Simulation summary

crystal; symmetry; case; experiment; method; calculated minimum vertical band gap [eV]
cristobalite-like BPO4; -; uniaxial strain ∥ [100]: +0.5%; -; HSE06@PBE; 9.754
ScBN2; P3m1, no. 156; constrained to the AlBN2 lattice; -; HSE03; 2.676
MgSb2O6; P42/mnm; -; optical gap = 4.3 eV (powder, optical); PW91; 1.071
NiAs-type MgTe; P6_3/mmc, no. 194; +1% equibiaxial strain in (10-10); unstrained MgTe (F-43m): band gap = 3.5 eV (quoted in the Experimental column of Table 1); HSE06@PBE; 2.832
LuZn3PAs2; P-6m2; -; -; DFT (PBE); 0.853
CaSrPt2O6; P-6m2, no. 187; -; -; r2SCAN meta-GGA; 2.261
GaAl2As3; I-4m2, no. 119; ε_biax = +2% in the (001) plane, all other strains zero; -; GW (G0W0@PBE); 1.532
ScPbPBr2; P-6m2, no. 187; pressure: 1.5 GPa; -; HSEsol; 1.499
PbZrO3; P4mm, no. 99; -; -; r2SCAN meta-GGA; 3.066
LiNO3; R-3c, no. 167; uniaxial strain ∥ [11-20]: +1.5%; -; HSE06@PBE; 5.555
HfAsI; P3m1; -; -; HSE06 hybrid DFT; 2.649
ZrSeTe; -; freestanding sheet; -; DFT (PBE); 0.622
ScNbO4; I-4m2; -; ScNbO4 (monoclinic wolframite-type, P2/c): band gap = 4.8 eV (powder, UV-vis diffuse reflectance); PBEsol0; 4.447
Pb2ZrTiO6; P4mm; -; -; DFT (PBE); 2.829
La2ScAlO6; P4/mmm, no. 123; -; -; DFT (PBE); 2.974
TiO2; Fd-3m, no. 227; -1.5% equibiaxial strain in (110); unstrained TiO2 (anatase, I41/amd): smallest direct gap = 3.5 eV; GFN1-xTB (tight binding); 3.172
ZrGeO4; Cmmm, no. 65; -; -; r2SCAN meta-GGA; 1.831
Zn2Sn3O8; P6_3mc, no. 186; -2% equibiaxial strain in (0001); -; HSE06@PBE; 3.439
Na2ZnSnO4; C2221; -; -; HSE06@PBE; 3.411
GeSi5N8; R-3m, no. 166; +1.6% equibiaxial strain in (0001); -; HSE06@PBE; 3.393
Al4Se3S; P3m1, no. 156; constrained to the Ga4Se3S lattice; -; HSE06 hybrid DFT; 2.739
LaYGa2O6; I-42m; -; -; HSE06@PBE; 5.495
hexagonal BN; -; uniaxial strain ∥ [11-20]: +2%; BN (hexagonal (h-BN), P63/mmc): smallest direct gap = 6.4 eV (film, 300 K, photocurrent spectroscopy); HSE06@PBE; 4.736
CsSr2AsCl2; P-6m2, no. 187; -; -; HSE06 hybrid DFT; 1.116